GeBi2In2Se7 (P-3m1) was studied in DFT-LDA (remark: without LO-TO splitting), where its highest zone-center phonon equals 194 cm⁻¹.

Within MACE-MPA-0+D3(BJ) (machine-learned potential), wurtzite cadmium sulphide (P6_3mc, hexagonal) (+4.5% shear, axes [11-20] and [0001]) (remark: without LO-TO splitting) is found to have a highest zone-center phonon of 290 cm⁻¹. When CdS (F-43m) is measured, the highest zone-centre phonon is 246 cm⁻¹ (film, 4.1 nm, 100 K, in situ resonant Raman).

LiCl (P63mc) was studied in GGA-PBE (remark: without LO-TO splitting), where its highest zone-center phonon equals 357 cm⁻¹. Experimentally, LiCl (Fm-3m) has a highest zone-centre phonon of 201 cm⁻¹ (film, far-infrared transmission).

Within PET-OMAD-S (machine-learned potential), gamma′-Co3Nb (-3% (001) biaxial strain) (remark: without LO-TO splitting) is found to have a highest zone-center phonon of 281 cm⁻¹.